In the lab, unstrained BaSiN2 (Cmce) shows a band gap of 4.1 eV (powder, diffuse reflectance). BaSiN2 (I-42d) (+2.4% biaxial strain in the (110) plane) was studied in hybrid DFT (HSE06), where its calculated smallest valence-to-conduction band gap at the same k-point equals 3.755 eV, its strain energy E_s equals 7.734 meV atom⁻¹ and its mean in-plane stress (negative in compression) equals 3.533 GPa.

rhombohedral KGeSb (R3m, No. 160) was studied in hybrid DFT (HSE06), where its calculated smallest valence-to-conduction band gap at the same k-point equals 0.814 eV.

Within mBJ, monoclinic InGaAl4N6 (Cm, No. 8) is found to have a calculated smallest valence-to-conduction band gap at the same k-point of 3.359 eV.

Within DFT (r2SCAN), orthorhombic Cd4ZnS3Se2 (Imm2, No. 44) is found to have a calculated smallest valence-to-conduction band gap at the same k-point of 1.231 eV.

monoclinic SnSi7 (Cm, No. 8) ((001) biaxial strain, ε = -0.8%) was studied in B3PW91, where its calculated smallest valence-to-conduction band gap at the same k-point equals 1.582 eV.

Within GAM, rhombohedral Cs2Sn2O3 (R-3m, No. 166) is found to have a calculated smallest valence-to-conduction band gap at the same k-point of 1.212 eV.

half-Heusler TiPtGe (F-43m, No. 216) ((110) biaxial strain, ε = +1.5%) was studied in GW (G0W0@PBE), where its calculated smallest valence-to-conduction band gap at the same k-point equals 2.028 eV.

Ba2CaCdC4O12 (Pm) was studied in DFT (PBEsol), where its calculated smallest valence-to-conduction band gap at the same k-point equals 3.634 eV.

tetragonal ScGaN2 (P4/nmm, No. 129) (with the lattice vectors of ScInN2) was studied in hybrid DFT (HSE06) (remark: doubtful: a control may not isolate what it is meant to, or may not be quite as described), where its calculated smallest valence-to-conduction band gap at the same k-point equals 1.874 eV.

Within r²SCANh, rhombohedral Sr2AsCl (R-3m, No. 166) ((0001) biaxial strain, ε = +3%) is found to have a calculated smallest valence-to-conduction band gap at the same k-point of 2.249 eV.

rhombohedral As3AlN4 (R3m, No. 160) was studied in optB86b-vdW, where its calculated smallest valence-to-conduction band gap at the same k-point equals 0.464 eV.

Within hybrid DFT (HSE06), tetragonal Ca4AsTe2Cl (I4/mmm, No. 139) is found to have a calculated smallest valence-to-conduction band gap at the same k-point of 2.354 eV.

Within M06-HF, ScPdAs (F-43m) is found to have a calculated smallest valence-to-conduction band gap at the same k-point of 4.835 eV.

When GeS (Pnma) is measured, the smallest direct gap is 1.7 eV (single crystal, 20 K, photoreflectance). orthorhombic germanium(II) sulfide was studied in optB88-vdW, where its calculated smallest valence-to-conduction band gap at the same k-point equals 1.431 eV.

Within r²SCAN0, rhombohedral AcInF6 (R-3m, No. 166) (under an applied pressure of 8 GPa) is found to have a calculated smallest valence-to-conduction band gap at the same k-point of 8.961 eV.

Within DD-r²SCANH, cubic zinc dioxide is found to have a calculated smallest valence-to-conduction band gap at the same k-point of 5.523 eV.

Within mBJ, rhombohedral Ti2Pd2GeSi (R3m, No. 160) ((0001) biaxial strain, ε = -1.2%) is found to have a calculated smallest valence-to-conduction band gap at the same k-point of 1.236 eV.

SrNiSeO6 (P312) (at 2 GPa) was studied in hybrid DFT (HSE06), where its calculated smallest valence-to-conduction band gap at the same k-point equals 3.155 eV.

Within optPBE-vdW, HfZrPtSe6 (P3m1) is found to have a calculated smallest valence-to-conduction band gap at the same k-point of 0.927 eV.

Within HLE17, tetragonal Mg2CuGaSe4 (I-42m, No. 121) (+2.4% [110] uniaxial strain) is found to have a calculated smallest valence-to-conduction band gap at the same k-point of 1.765 eV.

Within hybrid DFT (HSE06), trigonal CdZnSeTe (P3m1, No. 156) (-4.5% (0001) biaxial strain, out-of-plane dimension fixed) is found to have a calculated smallest valence-to-conduction band gap at the same k-point of 1.056 eV, a strain energy E_s of 43.15 meV atom⁻¹ and a mean in-plane stress (negative in compression) of -5.825 GPa.

Within DFT (r2SCAN), half-Heusler ZrCoAs ((001) biaxial strain, ε = -2.4%) is found to have a calculated smallest valence-to-conduction band gap at the same k-point of 2.127 eV.

KZnP (P4/nmm) was studied in r²SCAN0, where its calculated smallest valence-to-conduction band gap at the same k-point equals 2.048 eV.

SrSb2SnO6 (R3) (+3% uniaxial strain along [0001]) was studied in HSE12, where its calculated smallest valence-to-conduction band gap at the same k-point equals 4.700 eV.